Computed values

r2SCAN+rVV10 run on As2Cu3Rb3 (space group I-43m) finished: mean atomic volume = 27 Å^3/atom
r2SCAN meta-GGA run on K2S4Zn3 (space group P-4m2) finished: mean atomic volume = 22 Å^3/atom
r2SCAN+D4 run on Ir2Sb2ThZr (space group Pmn2_1) finished: mean atomic volume = 23 Å^3/atom
r2SCAN meta-GGA run on AsRhY (space group Pnma), no spin finished: mean atomic volume = 19 Å^3/atom
r2SCAN meta-GGA run on Cd2B2O5 (cadmium pyroborate) (space group P-1) finished: mean atomic volume = 12 Å^3/atom [measured: volume = 11.68 Å³/atom (293 K, diffraction)]
DFT (PBE) run on LaRuSi (space group P4/nmm) finished: mean atomic volume = 22 Å^3/atom [measured: volume = 20.92 Å³/atom (diffraction)]
r2SCAN meta-GGA run on BaCu4Y (space group Pmma) finished: mean atomic volume = 21 Å^3/atom
r2SCAN meta-GGA run on Br6MgSr2 (space group P2_1/c) finished: mean atomic volume = 30 Å^3/atom
r2SCAN+rVV10 run on ZrSeS (space group C2/m) finished: mean atomic volume = 30 Å^3/atom
DFT (PBE) run on KNi2Si2 (space group I4/mmm) finished: mean atomic volume = 19 Å^3/atom
r2SCAN+rVV10 run on AuBaBi (space group P6_3/mmc) finished: mean atomic volume = 32 Å^3/atom [measured: volume = 31.84 Å³/atom (diffraction)]
r2SCAN meta-GGA run on BCdO5Sb (space group C2/c) finished: mean atomic volume = 11 Å^3/atom
r2SCAN+rVV10 run on Ba2InSbSe5 (space group Cmc2_1) finished: mean atomic volume = 30 Å^3/atom [measured: volume = 29.56 Å³/atom (153 K, diffraction)]
r2SCAN meta-GGA run on Bi2LaPd (space group P4/nmm) finished: mean atomic volume = 28 Å^3/atom
r2SCAN meta-GGA run on BaBe3O4 (space group P6_322) finished: mean atomic volume = 11 Å^3/atom
r2SCAN meta-GGA run on YOBr (yttrium oxide bromide) (space group Pmmn) finished: mean atomic volume = 25 Å^3/atom